According to PW91, CdCoO<sub>3</sub> in Pm-3m has an electronic density of states near the Fermi level (within about 0.4 eV) of 0.675 states/eV per atom, a spin polarization ratio near the Fermi energy of -74.80 % and a highest spin moment of any atom of 1.809 μB.
At the SevenNet-l3i5 (machine-learned potential) level, ZnO in P4<sub>2</sub>/mnm shows a cell volume per atom of 13.0 A^3/atom. When ZnO (P63mc) is measured, the volume is 11.90 Å³/atom (293 K, diffraction).
According to PBE+U, LiFeGaF6 in P321 has a total magnetic moment per atom of 0.44 Bohr magnetons per atom.
At the RPBE level, NaCuSe in P4/nmm (+2.4% strain along [110], no Poisson relaxation) shows a minimum optical phonon frequency ω<sub>min</sub> at the Γ point (imaginary modes negative) of 45.07 cm^-1.
According to LDA, 4H-SiC in P6<sub>3</sub>mc (under biaxial strain of +1% in the (0001) plane) has a calculated smallest direct gap of 3.354 eV. As measured, unstrained SiC (cubic, F-43m) has a smallest direct gap of 6.0 eV (300 K).
According to PBEsol, Co3Ni4Cu3 in P3m1 (+2% biaxial strain in the (0001) plane, other dimensions held) has a total magnetic moment per atom of 0.70 Bohr magnetons per atom.
At the PBE level, Mg<sub>6</sub>SnZnSe<sub>8</sub> in C2/m ((001)-plane biaxial strain: -3%, cell clamped out of plane) shows a mean nearest-neighbour distance of 2.698 Å, a shortest center-to-vertex distance in the Se coordination polyhedron of 2.661 Å and a largest Se–ligand distance in the first coordination shell of 2.867 Å.
At the PBE+D4 level, MgCd<sub>2</sub>ZnO<sub>4</sub> in Pm (under biaxial strain of +1.6% in the (100) plane) shows a directional harmonic mean hole mass ⟨1/m<sub>h</sub>*⟩⁻¹ of 0.388 m₀.
According to MACE-MPA-0 (machine-learned potential), PbSc<sub>2</sub>B<sub>2</sub>O<sub>7</sub> in R32 has a minimum optical phonon frequency ω<sub>min</sub> at the Γ point (imaginary modes negative) of 41.44 cm^-1.
According to r2SCAN+D3(BJ)-ATM, a sheet of BN has an average two-dimensional elastic modulus E<sub>2D</sub> of 291.2 N/m.
According to LDA, AgCuPtSn in F-43m has a cell volume per atom of 15.6 A^3/atom.
According to PET-OMat-S (machine-learned potential), InGaPAs in R3m has a cell volume per atom of 25.2 A^3/atom.
According to PBEsol, a nanosheet of ScSbSeTe<sub>2</sub> (under an in-plane biaxial strain of -2.4%) has a calculated energy band gap of 0.87 eV.
According to PBE+U, Li<sub>6</sub>NiV<sub>2</sub>F<sub>18</sub> in C2/m has a ΔE<sub>f</sub> of -2.88 eV/atom.
At the PBE level, Sb<sub>2</sub>PAs in P2<sub>1</sub>3 shows a crystallographic density D<sub>x</sub> of 4.973 g cm⁻³, a mean nearest-neighbour distance of 2.644 Å, a length of lattice vector a of 7.757 Å and an average distance from the Sb site to its 4 nearest neighbors of 2.786 Å.
According to GW (G0W0 from PBE), ordered Si<sub>0.5</sub>Sn<sub>0.5</sub> in P3m1 has a calculated energy band gap of 0.80 eV.
At the MACE-MPA-0 (machine-learned potential) level, a sheet of In8Te2Se5S (-1.5% uniaxial strain in its plane, at right angles to a shortest lattice vector) shows an E<sub>strained</sub> − E<sub>unstrained</sub> of 1.168 meV per atom and a uniaxial stress as force per unit width (positive for tension) of -0.671 N/m.
At the PBE level, NaCrSe<sub>2</sub> in R-3m shows a highest spin moment of any atom of 3.011 μB. As measured, NaCrSe2 (R-3m) has an ordered moment of 2.3 μB (for Cr, neutron diffraction).
According to mBJ, ScGa<sub>3</sub>O<sub>6</sub> in Cm (under biaxial strain of +3% in the (001) plane) (remark: doubtful) has a directional harmonic mean hole mass ⟨1/m<sub>h</sub>*⟩⁻¹ of 1.562 m₀.
At the PBE+D3(BJ) level, TiPtSe<sub>4</sub> in P2/m shows a cell volume per atom of 20.7 A^3/atom.
According to r2SCAN, Hf3AlC2 MAX phase in P63/mmc has an electronic density of states near the Fermi level (within about 0.4 eV) of 0.224 states/eV per atom.
According to MACE-MPA-0 (machine-learned potential), ordered Hf<sub>0.5</sub>Zr<sub>0.5</sub>O<sub>2</sub> in Pc (under biaxial strain of +2% in the (100) plane) has a cell volume per atom of 12.3 A^3/atom.
According to HSE06@PBE, BaAl<sub>2</sub>ZrO<sub>6</sub> in R32 has a calculated smallest direct gap of 5.052 eV.
According to r2SCAN, Pb<sub>5</sub>SiC<sub>2</sub> in P3m1 ((0001)-plane biaxial strain: +1.5%, cell clamped out of plane) has an electronic density of states near the Fermi level (within about 0.2 eV) of 0.479 states/eV per atom, an E<sub>strained</sub> − E<sub>unstrained</sub> of 4.886 meV per atom and a direction-averaged in-plane stress σ<sub>ip</sub> (positive for tension) of 2.131 GPa.
According to PBE, a sheet of InTe (+2% biaxial strain in its plane) has a directional harmonic mean hole mass ⟨1/m<sub>h</sub>*⟩⁻¹ of 2.107 m₀, an E<sub>strained</sub> − E<sub>unstrained</sub> of 4.703 meV per atom and a mean in-plane stress (σ<sub>xx</sub> + σ<sub>yy</sub>)/2 (negative in compression) of 0.958 N/m.
According to PBE+D3(BJ), delta-HAlO<sub>2</sub> in Pmn2<sub>1</sub> has a cell volume per atom of 7.1 A^3/atom. When HAlO2 (Pmn21) is measured, the volume is 7.05 Å³/atom (diffraction).
At the PBE level, NaAg<sub>4</sub>Cl<sub>5</sub> in C2/m shows a crystallographic density D<sub>x</sub> of 4.722 g cm⁻³, a mean nearest-neighbour distance of 2.797 Å, a length of lattice vector a of 13.13 Å, a b-axis lattice constant of 4.002 Å, a c of 9.700 Å and an angle between the a and c axes of the conventional cell of 119.3 °.
According to r2SCAN0, Sb4Si3O12 in I-43d has a calculated energy band gap of 6.32 eV.
According to PBE, Zr<sub>2</sub>PtNiGe<sub>2</sub> in P-4m2 (same cell size and shape as Ti<sub>2</sub>PtNiGe<sub>2</sub>) has a calculated smallest direct gap of 0.781 eV.
At the PBEsol level, W<sub>3</sub>MoSe<sub>4</sub>Te<sub>4</sub> in Pmm2 (+2% strain along [001], no Poisson relaxation) shows a directional harmonic mean hole mass ⟨1/m<sub>h</sub>*⟩⁻¹ of 1.137 m₀.
According to PBE, Ta2Cr3CN4 in P3m1 has a ΔE<sub>f</sub> of -0.53 eV/atom.
According to LDA, low cristobalite (SiO<sub>2</sub>) has a calculated energy band gap of 5.52 eV. Measurements on SiO2 (amorphous, fused silica) find a band gap of 9.0 eV (298 K).